Computed values

HgNa2Te2 [I4/mmm, #139] was studied in PBEsol+D3(BJ), where its atomic volume equals 33.0 Å3/atom.

Zn2Hg3SeTe4 [R3m, #160] was studied in optB88-vdW, where its atomic volume equals 31.6 Å3/atom.

BiCuSeO [P4/nmm] (-0.75% biaxial strain in the (001) plane) was studied in r2SCAN, where its atomic volume equals 17.2 Å3/atom.

RuTi5 [Cmmm, #65] (ε_[100] = +2%, uniaxial) was studied in CHGNet 0.3.0 (machine-learned potential) (remark: doubtful: it relaxed to a cell whose proportions differ from the given one's by over 8%), where its atomic volume equals 16.5 Å3/atom.

Within r2SCAN+rVV10, ScGeSe3 [Cmc21] (+0.5% biaxial strain in the (010) plane) is found to have an atomic volume of 24.1 Å3/atom.

AuLiP2 [C2/m, #12] was studied in optB88-vdW, where its atomic volume equals 19.2 Å3/atom.

Within PBEsol, Mg4AsPN6 [Cm, #8] is found to have an atomic volume of 11.4 Å3/atom.

Within PET-MAD-S 1.6 (machine-learned potential), CuAuBa2 [P4/mmm, #123] is found to have an atomic volume of 30.8 Å3/atom.

Within AM05, In2Ga2BN5 [Imm2, #44] is found to have an atomic volume of 11.5 Å3/atom.

TlLi2AsI6 [R-3, #148] (ε_[0001] = +2%, uniaxial) was studied in r2SCAN, where its atomic volume equals 38.6 Å3/atom.

Within LDA, Ga5P3AsSb [R3m, #160] is found to have an atomic volume of 21.7 Å3/atom.

Within SG4, rocksalt YN [Fm-3m, #225] is found to have an atomic volume of 14.3 Å3/atom. Experiment gives YN (Fm-3m) a volume of 14.50 Å³/atom (diffraction).

Within r2SCAN+D4, ZnBeSe2 [I-42d, #122] is found to have an atomic volume of 19.5 Å3/atom.

ordered MnAl1.5In0.5 [Fmmm, #69] was studied in PBEsol, where its atomic volume equals 16.7 Å3/atom.

CsLiZnS2 [I-4m2] was studied in r2SCAN, where its atomic volume equals 23.1 Å3/atom.

Within PBEsol, LaY3Se4 [Pm-3m] is found to have an atomic volume of 24.2 Å3/atom.